First-principles data

With r2SCANh, we obtain for CaO6SrTi2 [Pmm2, #25] a calculated band gap of 3.31 eV.
Calculations on Hf2O8SiSn [I-4m2, #119] with LAK yield a calculated smallest direct gap of 4.370 eV.
Calculations on CoMgO2 [R-3m, #166] with MACE-MPA-0 (machine-learned potential) (remark: without LO-TO splitting) yield a highest zone-center phonon frequency of 524 cm-1.
With LDA (VWN), we obtain for NiPdSi [P3m1, #156] (+1% [1-100] uniaxial strain) a density of states within about 0.2 eV of the Fermi level of 0.500 states/eV per atom.
Calculations on O5PW [Pnma, #62] with PBEsol yield a longest distance from W to its first shell of neighbours of 2.009 Å.
Calculations on Si2GeO6 [C222] (-1% biaxial strain in the (100) plane) with rigid-ion Morse (force field) yield a volume of 14.7 Å³/atom.
With PBEsol, we obtain for CGe2Pb2Sn [I-4m2, #119] a density of states within about 0.2 eV of the Fermi level of 0.290 states/eV per atom.
With PBE, we obtain for C-type scandia (remark: doubtful) a hole mass (harmonic mean over directions) of 1.660 m_e.
With EAM (force field), we obtain for MoTi [Pm-3m, #221] a shear modulus (Hill average) of 85.56 GPa, a Young's modulus (Hill average) of 221.2 GPa, an elastic constant C11 of 265.4 GPa, an elastic constant C12 of 134.1 GPa, an elastic constant C44 of 102.1 GPa and a Poisson's ratio (Hill average) of 0.293.
Calculations on HfZrTa2S8 [P2/m] (-1% uniaxial strain along [010]) with PBE+D3(BJ) yield a density of states within about 0.4 eV of the Fermi level of 0.339 states/eV per atom, an energy relative to the unstrained cell of 0.986 meV/atom and a uniaxial stress, positive in tension of -1.609 GPa.
Calculations on AlMnRu2 [I4/mmm, #139] (in the unit cell of MnFe2Al) with PBEsol yield a mean distance to the nearest neighbour of 2.423 Å and a mean distance from the Ru site to its 8 nearest neighbours of 2.423 Å.
Calculations on HfWO4 [P21/c] with WC yield a density of states within about 0.4 eV of the Fermi level of 0.555 states/eV per atom.
Calculations on ScAl2N3 [Cm] (+2.4% uniaxial strain along [100], other dimensions held) with PBE yield an energy relative to the unstrained cell of 5.205 meV/atom and a uniaxial stress, positive in tension of 5.965 GPa.
Calculations on Bi3LiSe6Tl2 [C2/m, #12] with RPBE yield a hole mass (harmonic mean over directions) of 0.325 m_e.
Calculations on MgSe2O5 (magnesium diselenite) [C2/c, #15] (+2.4% strain along [001], no Poisson relaxation) with PBEsol yield a calculated smallest direct gap of 3.461 eV.
Calculations on TiSiO4 (titanium orthosilicate) [P2, #3] with r2SCAN (remark: doubtful) yield a hole mass (harmonic mean over directions) of 2.297 m_e.
Calculations on Si4TiW [Amm2, #38] (-1.2% [001] uniaxial strain) with MACE-MPA-0 (machine-learned potential) (remark: doubtful: it relaxed to a cell whose proportions differ from the given one's by over 8%) yield a volume of 13.7 Å³/atom.
Calculations on BCSnV [P3m1, #156] with PET-OMat-S (machine-learned potential) yield a bulk modulus of 90 GPa.
When unstrained Bi2Se3 (R-3m) is measured, the volume is 28.38 Å³/atom (diffraction). With PBEsol+D3(BJ), we obtain for rhombohedral bismuth(III) selenide (ε_biax = -0.8% in the (0001) plane) a volume of 26.4 Å³/atom.
Calculations on Ga4In4N12ScY3 [P3m1, #156] with PET-MAD-S 1.6 (machine-learned potential) yield a formation energy of -0.67 eV/atom.
As measured, unstrained BiPO4 (phase not stated) has an optical gap of 4.2 eV (Tauc-type extrapolation, hydrothermal powder, UV-Vis diffuse reflectance). Calculations on BiPO4 (bismuth(III) phosphate) [Cmcm, #63] (ε_biax = +2.25% in the (010) plane) with mBJ yield a calculated band gap of 5.28 eV.
Calculations on CuMnN2Rb [P-4m2, #115] (3 GPa) with PBE yield a change in volume of -4.266 %.
Calculations on C2SiTi [Cm, #8] with PET-OMAD-S (machine-learned potential) yield a volume of 11.6 Å³/atom.
With SevenNet-l3i5 (machine-learned potential), we obtain for N8Si3Zr3 [R3, #146] (remark: without LO-TO splitting) a highest zone-center phonon frequency of 847 cm-1.